According to r²SCAN+rVV10, RbBaTiNbO6 [P4mm] has a density of 5.78 g/cm3, a decomposition energy ΔEd (compound minus competing phases) of 26 meV/atom and an E_coh per atom of 6.29 eV/atom.
According to Boltzmann equation in PET-MAD, on a structure that the potential relaxed and DFT didn't, Zn3Ga2Ge3N8 [P-4] (temperature: 300) has a MLIP-BTE fraction of phonon thermal conductivity arising from intermode tunneling at room temperature of 0.48 %, a relative contribution of four-phonon processes to the scattering of heat-carrying modes at room temperature, from the Boltzmann transport equation with a machine-learned potential of 3.3 %, a Λ50 at room temperature (phonon BTE, MLIP) of 380.4 nm, a lattice contribution to the a-axis thermal conductivity at room temperature (MLFF + BTE) of 68.84 W m-1 K-1, a κ_lat along the b axis at room temperature from the phonon Boltzmann equation with a machine-learned potential of 68.84 W m-1 K-1 and a lattice contribution to the c-axis thermal conductivity at room temperature from Boltzmann transport theory with a machine learning potential (MLP) of 67.16 W m-1 K-1.
According to PBEsol, Hf2BeB(001) surface [Amm2] has a surface energy σ of 1.86 J m⁻².
According to r²SCAN, at 300 K with vibrations, cubic tricopper arsenide has a mean atomic volume at room temperature (r²SCAN, lattice vibrations included) of 13.95 Å³ per atom. As measured, it has a volume of 13.91 Å³/atom (diffraction).
At the Boltzmann equation in r²SCAN level, Cs3AgAl4O8 [Cmcm] shows a ratio of coherence conductivity κc to total lattice thermal conductivity κL at room temperature (BTE with the r2SCAN functional) of 21.05 %, a max-to-min anisotropy ratio of the phonon thermal conductivity at room temperature from r²SCAN BTE calculations of 1.97, a r2SCAN BTE phonon thermal conductivity κph in the direction of poorest heat conduction at room temperature of 2.15 W m-1 K-1, an average phonon linewidth-to-frequency ratio at room temperature from the Boltzmann transport equation with r2SCAN of 2.38 % and an orientationally averaged κ_lat at room temperature from r2SCAN of 3.16 W m-1 K-1.
At the strained cells' levels (r²SCAN, without spin-orbit coupling) level, AuAlSiTe4 [I-4] (temperature: 600, bands: hse06, carriers: holes, doping: 19) shows a deformation potential E_def of the valence band of 2.6 eV.
At the r2SCAN level, Rb6BaBi7O21 [R-3] shows a total magnetic moment per atom of 0.00 μB per atom.
At the r²SCAN+rVV10 level, ordered W0.5Mo0.5S2 [P-6m2] (temperature: 300) shows a lattice thermal conductivity along [001] at room temperature obtained by solving the BTE with r2SCAN force constants of 1.61 W m-1 K-1.
According to r2SCAN, dicobalt silicide [Fm-3m] (remark: the magnetic order is undecided) has a largest atom-resolved magnetic moment of 0.54 μB, a saturation magnetization of 0.00 T, a magnitude of the spin polarization at the Fermi level of 0.00 % and an energy advantage of parallel spin alignment over the best alternative arrangement of -3 meV per magnetic atom.
According to r2SCAN, Ca2Cu3Zn8Al6(01-1) surface [P-1] has a surface energy σ of 1.15 J m⁻².
At the r2SCAN level, TiTa3 [C2/m] shows a bulk modulus B of 174 GPa.
At the r2SCAN level, WRuOs [Ama2] shows a total magnetic moment per atom of 0.00 μB per atom.